Computed values

SnSiSb2 (R3m, No. 160) by r2SCAN+rVV10 -> ΔE_f 0.24 eV per atom
InTe (R3m) by PET-OMAD-S+D3(BJ) (machine-learned potential) -> wavenumber of the lowest-lying optical phonon at the Brillouin zone centre (negative if imaginary) 31.49 cm-1
GaInS2, 2D sheet by r2SCAN (remark: doubtful) -> conduction band minimum below the vacuum level 4.41 eV
TlO4Cl (F-43m, No. 216), +1.5% (001) biaxial strain by LDA -> cell volume per atom 16.4 A^3/atom; vs experiment: unstrained TlO4Cl (F-43m): volume 18.36 Å³/atom (diffraction)
tantalum ditelluride, 2D sheet by SCAN (remark: without LO-TO splitting) -> maximum zone-center phonon frequency (no LO-TO splitting) 227 cm-1
Al6Cu4CoRu (P2/m, No. 10) by SevenNet-0 (machine-learned potential) -> ΔE_f -0.29 eV per atom
ScTeCl, 2D sheet, in-plane uniaxial ε = +1.2%, ⊥ shortest lattice translation by PBE -> conduction band minimum below the vacuum level 4.85 eV
AgCuAl (C2/m) by EAM (force field) (remark: doubtful: it relaxed to a cell whose proportions differ from the given one's by over 8%) -> G_H 38.70 GPa, E_VRH 105.2 GPa, VRH Poisson's ratio 0.359, longitudinal wave speed c_L in a polycrystal 4.967 km/s, transverse wave speed c_T in a polycrystalline solid 2.328 km/s, Debye temperature from elastic constants 313.8 K
lithium aluminum disulfide (Pmmm, No. 47) by PBEsol (remark: without LO-TO splitting) -> maximum zone-center phonon frequency (no LO-TO splitting) 512 cm-1
NiPtGe2 (Pmn21, No. 31), +0.5% (001) biaxial strain by PBEsol -> cell volume per atom 14.8 A^3/atom
bcc iron (Im-3m, No. 229), body-centred cubic before optimization by MEAM (force field) -> G_H 86.81 GPa, E_VRH 223.2 GPa, structural energy difference ΔE relative to the hcp phase -29.29 meV atom⁻¹, VRH Poisson's ratio 0.285, longitudinal wave speed c_L in a polycrystal 6.051 km/s, transverse wave speed c_T in a polycrystalline solid 3.315 km/s; vs experiment: shear modulus 81.6 GPa (293 K, soft), Young's modulus 197 GPa (298 K), Poisson's ratio 0.29 (polycrystal, 295 K), longitudinal speed of sound 5.96 km/s (bulk (plate) velocity), transverse speed of sound 3.325 km/s (298 K)
K2Sb2ZrS6 (P-3) by PBEsol (remark: doubtful) -> conduction-band effective mass 0.80 m_0
HfSSe (P3m1, No. 156), -1.2% (0001) biaxial strain by HSE06 -> calculated band gap 1.04 eV
PbSi4C3Ge2 (R3m, No. 160), at p = 2 GPa by GFN1-xTB (tight binding) -> calculated band gap 0.00 eV
fluorite-type stannic oxide, lattice fixed to that of ZrO2 by r2SCAN -> hole effective mass (harmonic mean over directions) 1.046 m_0, G_H 61.64 GPa, E_VRH 168.9 GPa, elastic stiffness coefficient c11 532.6 GPa, elastic stiffness coefficient c12 58.44 GPa; vs experiment: unstrained SnO2 (P42/mnm): shear modulus 98 GPa (polycrystal, 293 K), Young's modulus 263 GPa (298 K)
NaLaFeTaO6 (F-43m) by vdW-DF-C09 (remark: doubtful: it includes the strain energy of another functional's geometry) -> ΔE_f -2.71 eV per atom
Nb2AsP (Imm2, No. 44), +2% equibiaxial strain in (001), other strain components zero by PET-OMAD-S (machine-learned potential) -> strain energy 16.18 meV atom⁻¹, mean in-plane stress (negative in compression) 7.598 GPa
Sn4CdS5 (I4/mmm, No. 139) by SevenNet-l3i5 (machine-learned potential) (remark: without LO-TO splitting) -> maximum zone-center phonon frequency (no LO-TO splitting) 229 cm-1
FeMnSr2O6 (P4/mmm, No. 123), +1.5% (001) biaxial strain by SevenNet-l3i5 (machine-learned potential) -> cell volume per atom 12.1 A^3/atom
Sc2Ge2Se5, sheet, +1% biaxial strain in its plane by PBE -> conduction-band effective mass 0.17 m_0
Al3InPAs3 (Cm, No. 8) by PBEsol -> wavenumber of the lowest-lying optical phonon at the Brillouin zone centre (negative if imaginary) 77.45 cm-1
ZrTi3O8 (C222), -2.4% uniaxial strain along [001], other dimensions held by rigid-ion Morse (force field) -> strain energy 7.874 meV atom⁻¹, σ_uniaxial (tensile > 0) -8.842 GPa
tetragonal zircon BiVO4 (I41/amd) by PBE -> hole effective mass (harmonic mean over directions) 0.885 m_0
AlGaIn2As2P2 (Pmm2, No. 25), strained +3% in shear between [100] and [010] by PBE+D3(BJ) -> hole effective mass (harmonic mean over directions) 0.170 m_0
NiFeB2 (Amm2, No. 38), +1.5% axial strain in the [100] direction by PBE -> cell volume per atom 8.1 A^3/atom
LuYLa2O6 (Pm, No. 6) by HSE06@PBE -> calculated minimum direct band gap 5.614 eV
cubic titanium(IV) sulfide (Fd-3m, No. 227), at p = 4 GPa by PET-OMAD-S (machine-learned potential) -> cell volume per atom 17.2 A^3/atom; vs experiment: TiS2 (C2/m) at ambient pressure: volume 39.12 Å³/atom (diffraction)
NbGe (F-43m, No. 216) by PBEsol (remark: without LO-TO splitting) -> maximum zone-center phonon frequency (no LO-TO splitting) 260 cm-1
rock-salt thallium(I) chloride (Fm-3m, No. 225) by PBE -> cell volume per atom 35.2 A^3/atom; vs experiment: TlCl (Pm-3m): volume 29.68 Å³/atom (diffraction)
BiSrSbO6 (P312, No. 149), at p = 20 GPa by PBEsol -> a 5.336 Å, length of lattice vector c 4.686 Å, crystallographic density D_x 7.392 g/cm³, ⟨d_NN⟩ 2.022 Å, smallest first-neighbour distance of bismuth 2.066 Å, distance from bismuth to the furthest atom in its first coordination sphere 2.066 Å
Ga2AsCl (P-6m2) by LDA -> density of states within about 0.2 eV of the Fermi energy 0.197 states/eV per atom
Sr4Cs (R-3m, No. 166) by rev-vdW-DF2 -> ΔE_f 0.06 eV per atom